First-principles data

DFT-LDA predicts that B2 RhTi (Pm3̄m) has an atomic volume of 14.2 Å^3/atom. Experiment gives RhTi (P4/mmm) a volume of 14.95 Å³/atom (diffraction).
DFT-LDA gives AsIn₄PSb₂ (I4̄) an atomic volume of 29.7 Å^3/atom.
rev-vdW-DF2 predicts that ordered WSe₀.₂₅Te₁.₇₅ (P3m1) has an atomic volume of 24.8 Å^3/atom.
r²SCAN predicts that TiNbSi2 (P4/mmm) has an atomic volume of 16.8 Å^3/atom.
PET-MAD-S 1.6 (machine-learned potential) gives Pb4Te3Se (Pm-3m) (+1% uniaxial strain along [110]) an atomic volume of 34.0 Å^3/atom.
optB88-vdW gives Co₂O₆SrZr (P4/mmm) (under 6 GPa pressure) an atomic volume of 10.1 Å^3/atom.
PW91 gives CoNi₂Sn₆ (I4/mmm) an atomic volume of 20.6 Å^3/atom.
GGA-PBE predicts that gallium bismuthide (Pm3̄m) has an atomic volume of 26.9 Å^3/atom.
PBE+D3(BJ) predicts that gallium antimonide-I (under 4 GPa pressure) has an atomic volume of 27.2 Å^3/atom.
WC predicts that B2 RuZr (Pm3̄m) (under 4 GPa pressure) has an atomic volume of 16.6 Å^3/atom. In experiments on RuZr (Pm-3m) at ambient pressure, the volume is 17.21 Å³/atom (diffraction).
DFT-LDA gives ordered Na₀.₅Li₀.₅S (P6₃/mmc) (biaxially strained by +0.75% in the (0001) plane) an atomic volume of 18.3 Å^3/atom.
DFT-LDA predicts that wurtzite InP (P63mc) has an atomic volume of 24.7 Å^3/atom. As measured, InP (F-43m) has a volume of 25.27 Å³/atom (diffraction).
DFT-LDA gives Ni2PtCuAl2 (P-4m2) (at 5 GPa) an atomic volume of 14.2 Å^3/atom.
PBE+D3(BJ) gives MoSe₈Ta₂W (P3m1) (biaxially strained by +3% in the (0001) plane) an atomic volume of 21.6 Å^3/atom.
GGA-PBEsol predicts that InGaP2 (Aem2) has an atomic volume of 22.6 Å^3/atom.
GGA-PBEsol gives C₂ErNb (R3̄m) an atomic volume of 12.4 Å^3/atom.
MACE-MPA-0 (machine-learned potential) gives TaWMo (Fmm2) (+3% biaxial strain in the (001) plane) an atomic volume of 17.1 Å^3/atom.
MACE-MPA-0+D3(BJ) (machine-learned potential) gives NaYSe2 (R-3m) an atomic volume of 24.9 Å^3/atom.
PET-OMat-S (machine-learned potential) gives Ga2Al2SbAs3 (R3m) (+1.5% biaxial strain in the (11-20) plane) an atomic volume of 25.8 Å^3/atom.
MEAM (force field) gives Cu3Au-type Pt₃V (biaxially strained by -1.5% in the (111) plane) an atomic volume of 14.2 Å^3/atom. In the lab, unstrained Pt3V (Pm-3m) shows a volume of 14.49 Å³/atom (diffraction).
GGA-PBE gives KTO (Pm3̄m) (biaxially strained by -1% in the (001) plane) an atomic volume of 12.9 Å^3/atom. Experiment gives unstrained KTaO3 (Pm-3m) a volume of 12.69 Å³/atom (298 K, diffraction).
PET-MAD-S 1.6+D3(BJ) (machine-learned potential) gives cubic cesium lead trifluoride (Pm3̄m) an atomic volume of 22.3 Å^3/atom. Measurements on it find a volume of 22.12 Å³/atom (diffraction).
PET-OMat-S (machine-learned potential) predicts that C15 Zn₂Zr (ε_[001] = -2%, uniaxial) has an atomic volume of 16.8 Å^3/atom. As measured, unstrained Zn2Zr (Fd-3m) has a volume of 16.86 Å³/atom (diffraction).
PW91 predicts that BiPd (P6₃/mmc) has an atomic volume of 23.6 Å^3/atom. As measured, it has a volume of 22.04 Å³/atom (diffraction).
rev-vdW-DF2 predicts that CFeO₂Pb (P4/mmm) has an atomic volume of 11.7 Å^3/atom.
GGA-PBE predicts that Ge2N2O (Imm2) (+1.5% uniaxial strain along [010]) has an atomic volume of 14.4 Å^3/atom. In the lab, unstrained Ge2N2O (Cmc21) shows a volume of 13.68 Å³/atom (diffraction).
MACE-MPA-0 (machine-learned potential) predicts that LuO₈ScTa₂ (P2) has an atomic volume of 12.3 Å^3/atom.
PBE+U predicts that Ge₂K₃O₇V (P6₃/mmc) has an atomic volume of 15.8 Å^3/atom.
r²SCAN gives AgNaS (I4/mmm) an atomic volume of 27.5 Å^3/atom.
PBE+D3(BJ) gives S₆Sn₂Ti (P3̄m1) (biaxially strained by +1.6% in the (0001) plane) an atomic volume of 21.6 Å^3/atom.
GGA-PBEsol gives Cu₂PdSn (F4̄3m) an atomic volume of 14.6 Å^3/atom.
PET-MAD-S 1.6+D3(BJ) (machine-learned potential) gives InN₄ScY₂ (I4̄m2) an atomic volume of 13.3 Å^3/atom.